Ba2AuGa7 [P-4m2], Mössbauer hyperfine parameters of 197Au | r²SCAN | quadrupole splitting ΔEQ of Au -0.96 mm/s | Au-site Vzz -9.05 ×10²¹ V/m² | electric field gradient asymmetry η at the gold nucleus 0.00
Cd2ZnO3 [Imm2] | r²SCAN | vibrational free energy at 298 K 8 meV/atom
Mg3Pd4Au [Pmmm], Mössbauer hyperfine parameters of 197Au | r²SCAN | quadrupole splitting ΔEQ of Au 0.91 mm/s | Au-site Vzz 8.23 ×10²¹ V/m² | electric field gradient asymmetry η at the gold nucleus 0.48
Ga3PTe3 [Cm] | HSE06+SOC | Seebeck coefficient α (undoped, direction of maximum σ, T = 300 K) -5 μV K⁻¹
R-3c Ga2O3(0001) on R-3m Bi2GeTe4(0001) | r2SCAN+rVV10 with HSE06 band edges (remark: this method missed its lab check) | CBM of Ga2O3 relative to Bi2GeTe4 2.33 eV
Pt2Si(112) on a Pb2ZrTiO6(100) [perovskite (110)] substrate | r2SCAN+rVV10 (remark: this method failed a lab check: work of separation) | work of separation 1.23 J m-2
TaN/GaN(000-1) Schottky contact | r²SCAN | interface energy -0.20 J m-2
a-Al0.8Pr0.2O1.5/Si stack | r²SCAN (remark: a learned potential made the glass; this method failed its lab check) | dielectric film density 3.734 g/cc | optical dielectric constant of the insulator 2.915
RbHgNpTe3 [Cmcm] | r2SCAN+rVV10 | modulus of the mercury nuclear quadrupole coupling e²Qq/h 130 MHz | max. NQR freq. (Hg) 67.8 MHz
Au(111) on LaOBr(001) (matlockite structure) | r2SCAN+rVV10 | equilibrium interface separation deq 3.15 Å
Ga5As3Se3 [Pmm2], Gd on the Ga site, site 2g at 0 0.34 0.01, in the growth that favours it most | r2SCAN+rVV10 with HSE06 band edges | midgap formation energy 1.65 eV
Cmcm Pd3S(001) on P21/c XeF3(010) | r2SCAN+rVV10 | interface dipole -1.58 eV
a-As–Te (11 at.% As and 89 at.% Te) | r2SCAN with HSE06's shift | calculated Tauc band gap 0.637 eV
CaCl2-type calcium dibromide [Pnnm], free carriers (electrons) | HSE06+SOC | maximum power factor per unit relaxation time (PF/τ) for Seebeck magnitudes ≥ 100 μV/K at 300 K 6.2 ×10¹⁰ W/(m K² s) | maximum power factor per unit relaxation time (PF/τ) for Seebeck magnitudes ≥ 100 μV/K at 600 K 30 ×10¹⁰ W/(m K² s)
CuGa3P2Se2 [P-4m2] | GW (G0W0 from r2SCAN) | calculated smallest direct band-gap energy Eg,dir 1.62 eV | calculated energy gap including spin-orbit interaction 1.60 eV | calculated min. direct gap (incl. SOC) 1.60 eV
lanthanum diarsenide [P2_1/c], Se on the As site, site 4e at 0.46 0.15 0.67 | HSE06 (remark: further charges may be stable) | transition level ε(+/-) measured from the VBM 0.18 eV | transition level ε(+/-) measured down from the CBM 0.22 eV
Hf4MnN2 [Cmcm] | r2SCAN+SOC | magnetocrystalline anisotropy constant 0.43 MJ/m³ | E_MAE 0.28 meV per magnetic atom
MnPdCu2 [P4/mmm] | r2SCAN+SOC | magnetocrystalline anisotropy constant 0.19 MJ/m³ | E_MAE 0.064 meV per magnetic atom | anisotropy field Ba 0.47 T | hardness parameter κ 0.47 | theoretical limit of the magnetic energy product (BH)_max 212 kJ/m³
Fe2Ni5Pt4 [C2/m] | r2SCAN+SOC | Fe orbital moment for magnetization along [−0.08 0 1] 0.078 μB | Fe orbital moment for magnetization along [1 0 0.95] 0.065 μB
LiGaO2(100) covered by Pd(001) | r2SCAN+rVV10 with HSE06 band edges | φBn 2.27 eV
cubic trihafnium tetranitride [I-43d], Zr on the Hf site, in equilibrium with the phases into which the crystal would decompose | r2SCAN with HSE06 band edges | midgap formation energy 0.58 eV
amorphous Si3N4, interstitial C, mean over sites | HSE06 (remark: this method failed its lab check in oxides; a learned potential made the glass) | transition level ε(-/2-) measured from the VBM 2.42 eV | transition level ε(-/2-) measured down from the CBM 1.79 eV | transition level ε(2+/0) measured from the VBM 1.23 eV | transition level ε(2+/0) measured down from the CBM 2.98 eV | transition level ε(0/2-) measured from the VBM 2.58 eV | transition level ε(0/2-) measured down from the CBM 1.63 eV
Ti3Mn2Co [P4/mmm] | r²SCAN | T_ord (mean field) 772 K
a-Sb–Te–Se (5 at.% Sb, 23 at.% Te and 72 at.% Se) | r2SCAN with HSE06's shift | calculated Tauc band gap 1.191 eV | index of refraction (n) for 1550 nm light 3.017
LaAuSb2 [P4/nmm], free carriers (electrons) | HSE06+SOC | Seebeck coefficient at 600 K and a carrier concentration of 1e+18 cm⁻³ -21 μV K⁻¹ | Seebeck coefficient at 600 K and a carrier concentration of 1e+19 cm⁻³ -21 μV K⁻¹ | Seebeck coefficient at 600 K and a carrier concentration of 1e+20 cm⁻³ -19 μV K⁻¹ | Seebeck coefficient at 600 K and a carrier concentration of 1e+21 cm⁻³ -7 μV K⁻¹
Gd(NO3)3·6H2O [P-1] | r2SCAN+SOC | magnetocrystalline anisotropy constant 0.040 MJ/m³ | E_MAE 0.074 meV per magnetic atom
Ba2Pt6GeB [R-3m] | r²SCAN | B-site Vzz 0.20 ×10²¹ V/m²
C10H10AuN2S8 [P-1], Mössbauer hyperfine parameters of 197Au | r2SCAN+rVV10 | quadrupole splitting ΔEQ of Au 1.66 mm/s | Au-site Vzz 14.9 ×10²¹ V/m² | electric field gradient asymmetry η at the gold nucleus 0.55
triclinic disilver dimolybdate | GW (G0W0 from r2SCAN) | calculated electronic band gap 3.43 eV [lab value: band gap = 2.63 eV (diffuse reflectance)]
La2CuSi2 [C2/m] | r²SCAN | energy above the hull (EAH) 25 meV/atom | cohesive energy of the solid 4.93 eV atom⁻¹ | electronic DOS g(EF) 0.28 per eV per atom | bare Sommerfeld coefficient 3.25 mJ/(mol K²)
Rh2AuGe4 [R-3m] | r²SCAN | Au-site Vzz -25.3 ×10²¹ V/m² | electric field gradient asymmetry η at the gold nucleus 0.00 | modulus of the gold nuclear quadrupole coupling e²Qq/h 335 MHz | max. NQR freq. (Au) 167 MHz
Mg3RhAu2Ga3 [P-62m], 197Au Mössbauer spectrum | r²SCAN | quadrupole splitting ΔEQ of Au 2.20 mm/s | Au-site Vzz 20.7 ×10²¹ V/m² | electric field gradient asymmetry η at the gold nucleus 0.00